{"compound": "ZrSnS4", "space_group": "P3m1", "method": "PET-OMat-S+D3(BJ) (machine-learned potential)", "cell volume per atom [Å³/atom]": 22}
{"compound": "MgCd3Se4", "space_group": "P-43m", "method": "MACE-MPA-0 (machine-learned potential)", "cell volume per atom [Å³/atom]": 29}
{"compound": "GaSbSe3", "space_group": "Cc", "method": "DFT-PBE", "cell volume per atom [Å³/atom]": 29}
{"compound": "AlAg", "space_group": "Pmma", "system": "3 + 3 superlattice", "method": "PET-MAD-S 1.6 (machine-learned potential)", "cell volume per atom [Å³/atom]": 17, "experimental value": "AlAg (R-3m): volume = 17.18 Å³/atom (diffraction)"}
{"compound": "Zn2GeSe2S2", "space_group": "Fmm2", "system": "1 + 1 superlattice", "method": "DFT (LDA)", "cell volume per atom [Å³/atom]": 21}
{"compound": "ZrMoN2", "space_group": "P-6m2", "method": "DFT-PBE", "cell volume per atom [Å³/atom]": 13}
{"compound": "Sn2SeS3", "space_group": "C2", "method": "DFT-r2SCAN", "cell volume per atom [Å³/atom]": 30}
{"compound": "PdNiGeSi", "space_group": "Pm", "method": "MACE-MPA-0 (machine-learned potential)", "cell volume per atom [Å³/atom]": 14}
{"compound": "C15 SrPt2", "method": "DFT-PBE", "cell volume per atom [Å³/atom]": 20}
{"compound": "MgZnSnSiO6", "space_group": "R3", "system": "2 + 2 superlattice", "method": "DFT-PBEsol", "cell volume per atom [Å³/atom]": 10}
{"compound": "ditungsten nitride", "space_group": "R-3m", "method": "DFT-PBEsol", "cell volume per atom [Å³/atom]": 12}
{"compound": "BaSrNbTiO6", "space_group": "P4/mmm", "system": "2 + 2 superlattice", "method": "SevenNet-0 (machine-learned potential)", "cell volume per atom [Å³/atom]": 13}
{"compound": "PdCo2Pt", "space_group": "C2/m", "method": "DFT-PBEsol", "cell volume per atom [Å³/atom]": 13}
{"compound": "CsLuS2", "space_group": "R-3m", "method": "LAK", "cell volume per atom [Å³/atom]": 29}
{"compound": "WGeSi", "space_group": "I4mm", "method": "MACE-MPA-0 (machine-learned potential)", "cell volume per atom [Å³/atom]": 14}
{"compound": "FeSeS", "space_group": "Pmn2_1", "method": "DFT-PBEsol", "cell volume per atom [Å³/atom]": 14}
{"compound": "Ru2SiP", "space_group": "Pmc21", "method": "SevenNet-l3i5 (machine-learned potential)", "cell volume per atom [Å³/atom]": 14}
{"compound": "RbCuS2", "space_group": "Cmcm", "method": "DFT-r2SCAN", "cell volume per atom [Å³/atom]": 32}
{"compound": "Cd2SiGeN4", "space_group": "P3m1", "system": "2 + 2 superlattice", "method": "DFT-PBEsol", "cell volume per atom [Å³/atom]": 13}
{"compound": "La2Bi", "space_group": "I4/mmm", "method": "PET-OMAD-S (machine-learned potential)", "cell volume per atom [Å³/atom]": 33}
{"compound": "CsRbAu2Te2", "space_group": "Pmm2", "system": "1 + 1 superlattice", "method": "DFT-PBEsol", "cell volume per atom [Å³/atom]": 37}
{"compound": "strontium disulfide", "space_group": "I4/mmm", "method": "MACE-MPA-0 (machine-learned potential)", "cell volume per atom [Å³/atom]": 27}
{"compound": "GaAlSb2", "space_group": "P-4m2", "method": "SevenNet-0 (machine-learned potential)", "cell volume per atom [Å³/atom]": 30}
{"compound": "Fe4MnPtPd2", "space_group": "Pmmm", "system": "2 + 2 superlattice", "method": "DFT-PBEsol", "cell volume per atom [Å³/atom]": 13}
{"compound": "Cu6GaSn", "space_group": "P-6m2", "system": "1 + 1 superlattice", "method": "SevenNet-0 (machine-learned potential)", "cell volume per atom [Å³/atom]": 14}
{"compound": "cubic LaAlO3", "space_group": "Pm-3m", "method": "DFT-PBEsol", "cell volume per atom [Å³/atom]": 11, "experimental value": "volume = 11.08 Å³/atom (diffraction)"}
{"compound": "MgCdSi2As2P2", "space_group": "C2", "system": "1 + 1 superlattice", "method": "DFT-PBEsol", "cell volume per atom [Å³/atom]": 22}
{"compound": "MnCo3", "space_group": "Pm-3m", "method": "WC", "remark": "doubtful", "cell volume per atom [Å³/atom]": 10}
{"compound": "zinc-blende SiGe", "system": "1 + 1 superlattice", "method": "AM05", "cell volume per atom [Å³/atom]": 21}
{"compound": "omeiite (OsAs2)", "method": "PET-OMat-S (machine-learned potential)", "cell volume per atom [Å³/atom]": 17, "experimental value": "volume = 16.82 Å³/atom (diffraction)"}
{"compound": "zinc-blende aluminium phosphide", "method": "DFT-PBE", "cell volume per atom [Å³/atom]": 21}
{"compound": "inverse perovskite Sr3SnO", "method": "MACE-MPA-0+D3(BJ) (machine-learned potential)", "cell volume per atom [Å³/atom]": 27}